Calculated properties

- HgCoCa [Pmc2_1]: GGA-PBE a 3.933 Å, length of lattice vector b 8.642 Å, cell length c 8.360 Å
- Ti4MgO8 [R-3m], +0.8% biaxial strain in the (0001) plane: r2SCAN meta-GGA a 6.034 Å, cell length c 14.06 Å, ρ_calc 3.863 g/cc, average nearest-neighbor distance ⟨d_NN⟩ 2.008 Å, shortest Mg–X distance (X in the first shell) 2.154 Å, d_max from Mg to its first coordination shell 2.154 Å
- SnGeBi2Te5 [R3m]: rev-vdW-DF2 a 4.350 Å, cell length c 54.65 Å, ρ_calc 6.940 g/cc, average nearest-neighbor distance ⟨d_NN⟩ 3.030 Å
- TaNbO5 [Pm], -1% uniaxial strain along [001]: DFT-LDA a 3.799 Å, length of lattice vector b 3.809 Å, cell length c 6.646 Å, ρ_calc 6.310 g/cc, d_max from O to its first coordination shell 2.220 Å, ⟨ε_⊥⟩ 0.509 %
- Nb2LiKSe4 [P-3m1], +1% uniaxial strain along [11-20]: GGA-PBEsol a 3.525 Å, cell length c 14.78 Å, ρ_calc 5.685 g/cc, average nearest-neighbor distance ⟨d_NN⟩ 2.682 Å, shortest K–X distance (X in the first shell) 3.175 Å, d_max from K to its first coordination shell 3.558 Å
- hexagonal BN, -2% uniaxial strain along [1-100]: rev-vdW-DF2 a 2.475 Å, cell length c 6.540 Å, ρ_calc 2.346 g/cc, average nearest-neighbor distance ⟨d_NN⟩ 1.428 Å, shortest N–X distance (X in the first shell) 1.428 Å, d_max from N to its first coordination shell 1.443 Å; vs experimental value: unstrained BN (hexagonal, P63/mmc): a = 2.5, c = 6.7 Å, density = 2.29 g/cm³ (specific gravity, displacement)
- K2Sn2AsSb [P3m1], -1% uniaxial strain along [1-100]: GGA-PBE a 4.301 Å, cell length c 13.09 Å, ρ_calc 4.031 g/cc, average nearest-neighbor distance ⟨d_NN⟩ 3.050 Å, shortest Sn–X distance (X in the first shell) 2.795 Å, d_max from Sn to its first coordination shell 2.902 Å
- SnGeSi2O8 [C2]: GGA-PBEsol a 7.136 Å, length of lattice vector b 7.122 Å, cell length c 7.250 Å, ρ_calc 3.385 g/cc, average nearest-neighbor distance ⟨d_NN⟩ 1.668 Å, cell angle beta (conventional cell) 90.00 degrees
- Ni4PdCoFe2 [Pmmm]: GGA-PBEsol a 3.526 Å, length of lattice vector b 3.605 Å, cell length c 7.052 Å, ρ_calc 9.483 g/cc, average nearest-neighbor distance ⟨d_NN⟩ 2.469 Å
- BaH2 [Pnma], -1.2% uniaxial strain along [100]: GGA-PBEsol a 6.552 Å, length of lattice vector b 4.125 Å, cell length c 7.717 Å, ρ_calc 4.438 g/cc, average nearest-neighbor distance ⟨d_NN⟩ 2.624 Å, shortest Ba–X distance (X in the first shell) 2.549 Å; vs experimental value: BaH2 (Pnma): a = 6.792, b = 4.168, c = 7.858 Å (diffraction, on the paper's own axes); unstrained BaH2 (orthorhombic, Pnma): density = 4.16 g/cm³ (298 K)
- thortveitite-type In2Ge2O7 [C2/m], -2.4% uniaxial strain along [001]: GGA-PBEsol a 6.696 Å, length of lattice vector b 8.962 Å, cell length c 4.841 Å, ρ_calc 5.691 g/cc, average nearest-neighbor distance ⟨d_NN⟩ 1.820 Å, shortest In–X distance (X in the first shell) 2.128 Å; vs experimental value: In2Ge2O7 (C2/m): a = 6.647, b = 8.773, c = 4.918 Å (300 K, X-ray diffraction, on the paper's own axes)
- Pb3ZrO5 [I4/mcm], at 3 GPa: GGA-PBEsol a 6.802 Å, cell length c 11.98 Å, ρ_calc 9.503 g/cc, average nearest-neighbor distance ⟨d_NN⟩ 2.183 Å, shortest Zr–X distance (X in the first shell) 1.947 Å, d_max from Zr to its first coordination shell 1.947 Å